| Crystal | Symmetry | measured | Method | Result |
|---|---|---|---|---|
| Pt2AgIn | Cmmm | - | r2SCAN | nearest neighbours (Pt–Ag) 2.84 Å; nearest neighbours (Pt–In) 2.84 Å |
| AuNiY3 | C2/m | - | r2SCAN | formation energy -0.46 eV per atom |
| InScBa2O6 | Fm-3m | - | r2SCAN | shear modulus 48.9 GPa; Young's modulus 129 GPa; Poisson ratio 0.32; density 5.92 g/cm³; hydrostatic bulk modulus 120 GPa; universal anisotropy index 0.71 |
| CoTeSe | P2_13 | - | r2SCAN | volume 19.3 Å³ per atom |
| CaTa2O11P2 | C2/c | - | r2SCAN | cohesive energy with spin-orbit coupling 6.40 eV/atom |
| Al9KO14 | P2_1/c | - | r2SCAN | shear modulus 88.5 GPa; Young's modulus 225 GPa; Poisson ratio 0.27; density 3.24 g/cm³; hydrostatic bulk modulus 163 GPa; universal anisotropy index 0.19 |
| Mg2Ge2As3P | C2 | - | r2SCAN shifted to the HSE06 gap | refractive index at long wavelengths 3.06; electronic permittivity 9.37; refractive index at 589 nm 3.73; birefringence at long wavelengths 0.070; birefringence at 589 nm 0.150; onset of direct absorption at 1 per μm 1.97 eV |
| Ti2Y2Si2C | I4/mmm | - | r2SCAN | field gradient Vzz (Si) -0.26 ×10²¹ V/m²; field gradient's asymmetry (Si) 0.00; field gradient Vzz (C) 1.41 ×10²¹ V/m²; field gradient's asymmetry (C) 0.00 |
| C32H36FeN4 | P-1 | - | r2SCAN+rVV10 | other spins edge below the valence band top 0.70 eV; other spins edge above the conduction band bottom 0.00 eV |
| OsHgBr6 | C2/c | - | r2SCAN+rVV10 | electron mass (at 3° from the normal to the ab plane) 3.7 m_e; electron mass (along b) 3.9 m_e; electron mass (at 3° from a) 5.7 m_e |
| VNi4P16 | C2/c | - | r2SCAN | states at the Fermi level 0.31 per eV per atom |
| ZnNiY | Pnma | - | r2SCAN | field gradient Vzz (Y) 3.77 ×10²¹ V/m²; field gradient's asymmetry (Y) 0.27; field gradient Vzz (Ni) 4.67 ×10²¹ V/m²; field gradient's asymmetry (Ni) 0.45; quadrupole coupling size (Ni) 18.3 MHz; highest NQR line (Ni) 9.45 MHz |
| FeGa2Se2S2 | C2 | - | HSE06 | calculated band gap 2.71 eV |
| SnIr5Hf2 | Pbam | - | r2SCAN | interband ε2 (3 eV) 25; interband ε2 (5 eV) 12 |
| PuYSrO6 | P-31c | - | r2SCAN | mean electron effective mass 19.00 electron masses |
| Ni7Li5O12 | C2 | - | r2SCAN+U | nearest neighbours (Ni–O) 1.86 Å; nearest neighbours (Li–O) 1.98 Å |
| Co5Ir3 | C2/c | - | r2SCAN | states at Fermi level with spin-orbit coupling 0.90 per eV per atom; cohesive energy with spin-orbit coupling 5.26 eV/atom |
| FeCo4Ir | P4/mmm | - | r2SCAN | wavelength (dip in reflectance) 520 nm; reflectance (dip in reflectance) 49 % |
| LaNi12B6 | Cmc21 | volume 10.37 Å³/atom (diffraction) | r2SCAN | volume 10.2 Å³ per atom |
| Al12ZnY4 | Im-3m | - | r2SCAN | electrons per atom (filled shells, Y 4d) 2.5; band centre from the Fermi level (filled shells, Y 4d) -2.49 eV; electrons per atom (filled shells, Zn 3d) 9.9; band centre from the Fermi level (filled shells, Zn 3d) -8.20 eV; electrons per atom (filled shells, Al 3p) 2.2; band centre from the Fermi level (filled shells, Al 3p) -3.48 eV |
| WMnLi2O6 | R3 | - | r2SCAN+U | energy above hull 55 meV/atom; density 6.13 g/cm³ |
| Ru2HgKO8 | P-1 | - | r2SCAN | net magnetic moment 0.00 μB per atom |
| Hg2KCs3H8 | P-3m1 | - | r2SCAN | calculated least direct gap with spin-orbit coupling 3.66 eV |
| AuSr2P | R3m | - | r2SCAN+rVV10 shifted to the HSE06 gap | refractive index at long wavelengths 3.02; electronic permittivity 9.10; refractive index at 589 nm 3.18; birefringence at long wavelengths 0.515; birefringence at 589 nm 0.647; onset of direct absorption at 1 per μm 1.00 eV |